{"formula": "FePt3", "sg": "No. 166", "case": "using the MoPt3 cell parameters", "observed": "unstrained Fe0.25Pt0.75 (alloy, Fm-3m): saturation moment per atom = 0.94 μB (4.2 K, magnetization)", "xc": "r²SCAN", "magnetic moment [μB/atom]": 1.02}
{"formula": "Ag2Se3", "sg": "Fdd2", "xc": "MACE-MPA-0 (machine-learned potential)", "remark": "without LO-TO splitting", "highest zone-center phonon [cm-1]": 203}